DFT results

DFT (LDA) gives a (11-20) slab of calcium silver selenide CaAg2Se2 (P-3m1, trigonal) (film thickness 6.4 Å) a conduction band minimum below the vacuum level of 4.21 eV.
TM predicts that a neutral missing P atom (V(P)) (next to 2 Ga and 2 In) in Ga2InP2Sb (Cm, monoclinic) (36 atoms per supercell, pure elements as reference) (remark: doubtful: it includes the strain energy of another functional's geometry) has an E_form of 2.53 eV.
DFT-PBEsol predicts that a neutral missing Se atom (V(Se)) (site 1 of 3) in a sheet of MoWSSe3 (36 atoms per supercell, pure elements as reference) has an E_form of 2.59 eV.
r2SCAN0 predicts that As substituting for Se in YSeF (P-6m2) (5.56% As) (remark: doubtful: the result may have an error that comes from the set-up or the analysis) has a calculated maximum bandgap in the neighbourhood of the Fermi energy of 1.748 eV.
hybrid DFT (HSE06) predicts that a (11-20) slab of intermetallic NiAl6 (R-3, rhombohedral) (film thickness 11.0 Å) has a calculated band gap of 0.00 eV.
DFT (r2SCAN) predicts that CsClF6 (R-3, rhombohedral) (remark: doubtful) has an orientationally averaged effective hole mass (harmonic average) of 4.204 m0.
DFT-PBEsol predicts that a neutral missing Sc atom (V(Sc)) in intermetallic Sc2Co3Pt (P63/mmc, hexagonal) (36 atoms per supercell, pure elements as reference) has an E_form of 3.07 eV.
PBEsol+D3(BJ)+U gives chalcopyrite SnZnAs2 a volume of 24.0 Å^3/atom. Measurements on it find a volume of 25.04 Å³/atom (diffraction).